First-principles data

With MACE-MPA-0 (machine-learned potential), we obtain for Pb3ZrTi2O9 in P-3m1 a mean atomic volume of 13 Å^3/atom. Experiment gives unstrained Ga0.75In0.25Sb (alloy, F-43m) a band gap of 0.5 eV (polycrystal, 300 K, electrical and optical). With B3LYP, we obtain for InGa3Sb4 in P-43m (-0.75% biaxial strain in the (111) plane) (remark: doubtful: the run may have ended in a false, metastable or unconverged electronic or spin state) a calculated band-gap energy of 0.6 eV. With PBE, we obtain for intermetallic TaRu3 in Pm-3m, no. 221 an average DOS within approximately ±0.2 eV of the Fermi level of 1.090 states/eV per atom, a mean Fermi velocity ⟨vF⟩ of 4.922 10⁵ m/s, a GH of 133.8 GPa, a polycrystalline Young's modulus (Hill) of 347.6 GPa, a stiffness matrix element C11 of 404.4 GPa and a stiffness matrix element C12 of 229.1 GPa. With PBEsol, we obtain for β-Ti an average DOS within approximately ±0.2 eV of the Fermi level of 2.144 states/eV per atom, a mean Fermi velocity ⟨vF⟩ of 3.124 10⁵ m/s and a total energy with respect to the face-centered cubic phase of 47.75 meV atom⁻¹. Calculations on Ta2Cr3NbC6 (tantalum chromium niobium carbide) in Pmmm, no. 47 (+1.5% uniaxial deformation along [010], cell otherwise fixed) with LAK yield an average DOS within approximately ±0.4 eV of the Fermi level of 0.226 states/eV per atom, a spin polarization near the Fermi level of 28.36 % and a maximum local spin moment of 2.613 μB. With PET-OMAD-S (machine-learned potential), we obtain for Ba2Ag2CTe in P-6m2, no. 187 an E_f of 0.0 eV per atom. Calculations on Na2Be2O3 (sodium beryllium oxide) in P21/c, no. 14 with CHGNet 0.3.0 (machine-learned potential) yield a mean atomic volume of 9 Å^3/atom. With PBE+U, we obtain for NaCrRhO4 (sodium chromium rhodium oxide) in Imma, no. 74 a cell parameter a of 6.143 Å, a length of lattice vector b of 6.310 Å and a cell length c of 8.684 Å. Calculations on Cd3Zn in Pm-3m with PBE (remark: without LO-TO splitting) yield a maximum zone-center phonon frequency (no LO-TO splitting) of 121 cm⁻¹. With PBEsol, we obtain for intermetallic CoRhPt2Cu2 in Pmm2, no. 25 a magnetic moment of 0.5 μB/atom. Calculations on Ba3SrNi2O6 in Cc with PBE+U yield an E_f of -2.3 eV per atom. Calculations on intermetallic HfZrVRe3 in P63mc, no. 186 ((0001) biaxial strain, ε = +3%) with PET-OMat-S (machine-learned potential) yield an E_strained − E_unstrained of 36.09 meV atom⁻¹ and an average of the two in-plane principal stresses (tension taken as positive) of 10.92 GPa. Calculations on LiBaP in P-62m (+1.6% biaxial strain in the (0001) plane) with PBE+D3(BJ) yield a mean atomic volume of 26 Å^3/atom. Calculations on GaVS2Se2 in Pm (+3.6% shear strain between [001] and [010]) with LDA yield an average DOS within approximately ±0.2 eV of the Fermi level of 0.518 states/eV per atom and a maximum local spin moment of 0.000 μB. Calculations on Yb2SO in P4/mmm, no. 123 with PBEsol (remark: 4f levels left out) yield a calculated band-gap energy of 1.9 eV. Calculations on YScO3 (yttrium scandium oxide) in P3m1, no. 156 with r2SCAN yield a calculated lowest direct bandgap of 4.510 eV. With PW91, we obtain for a 2D sheet of PtO2 (platinum oxide) an average in-plane Young's modulus Y2D of 134.0 N/m. In the lab, V3Si (Pm-3n) at ambient pressure shows a band gap of 0 eV (a metal, no gap). With LAK, we obtain for cubic V3Si (at a pressure of 12 GPa) a calculated band-gap energy of 0.0 eV. Calculations on ordered In0.5Ga0.5S0.5Se0.5 in P-6m2, no. 187 ([0001] axis strained uniaxially by -3%) with PBE+D3(BJ) yield a cell parameter a of 3.820 Å, a cell length c of 15.67 Å, a volumetric mass density of 4.956 g/cm³, a mean distance to the closest neighbouring atom of 2.508 Å, a shortest S–neighbor distance in the first coordination shell of 2.407 Å and a maximum first-shell S–neighbour separation r_max of 2.407 Å. Calculations on MgCdTe2 in P3m1 (at 2 GPa) with optB88-vdW yield a harmonic mean of the directional hole effective masses of 0.309 m0. Calculations on ordered SbTe0.5Se0.5 in R-3m, no. 166 with optB88-vdW (remark: doubtful: it relaxed to a cell whose proportions differ from the given one's by over 8%) yield an average DOS within approximately ±0.2 eV of the Fermi level of 0.707 states/eV per atom and a mean Fermi velocity ⟨vF⟩ of 9.231 10⁵ m/s. Calculations on K2RbBiCl6 (potassium rubidium bismuth chloride) in Fm-3m, no. 225 with PBEsol yield a mean atomic volume of 37 Å^3/atom. Calculations on intermetallic SrZrFe4 in F-43m, no. 216 with PBE yield a maximum local spin moment of 2.325 μB. Measurements on NiPS3 (C2/m) find an ordered moment of 1.05 μB (monoclinic layered honeycomb, for Ni, quoted from earlier experiment). Calculations on NiPS3 in C2/m with HSE06 (remark: not the ground state) yield a maximum local spin moment of 1.481 μB. Calculations on MnTe (manganese telluride) in P63/mmc, no. 194 (at a pressure of 4 GPa) with LDA yield a relative volume variation of -4.400 %. As measured, unstrained MnAl (τ, P4/mmm) has an ordered moment of 1.94 μB (for Mn). Calculations on intermetallic MnAl in Pm-3m, no. 221 (at the lattice parameters of MnZn) with RPBE yield a maximum local spin moment of 2.770 μB. Calculations on Zr5HfN6 (zirconium hafnium nitride) in Pmmm, no. 47 with PBEsol yield a volumetric mass density of 8.488 g/cm³, a mean distance to the closest neighbouring atom of 2.262 Å, a cell parameter a of 3.206 Å, a length of lattice vector b of 4.542 Å, a cell length c of 9.655 Å and a mean Hf-site bond distance (CN = 6) of 2.251 Å. With PBE0, we obtain for cubic Na2S a calculated lowest direct bandgap of 4.118 eV. Experiment gives unstrained Mg3Au (P63/mmc) a volume of 19.72 Å³/atom (diffraction). Calculations on intermetallic Mg3Au in P63/mmc, no. 194 ((0001) biaxial strain, ε = +0.8%) with PBE yield a mean atomic volume of 21 Å^3/atom. Calculations on a 2D sheet of PtS2 (platinum sulfide) with PBE+SOC yield an average electron effective mass of 0.40 m0. With PBE, we obtain for Pb2TiSnO6 (lead titanium tin oxide) in P4/mmm, no. 123 a harmonic mean of the directional hole effective masses of 0.501 m0. Calculations on RbLaSn2O6 (rubidium lanthanum tin oxide) in P4/mmm, no. 123 with SevenNet-l3i5 (machine-learned potential) (remark: without LO-TO splitting) yield a maximum zone-center phonon frequency (no LO-TO splitting) of 655 cm⁻¹.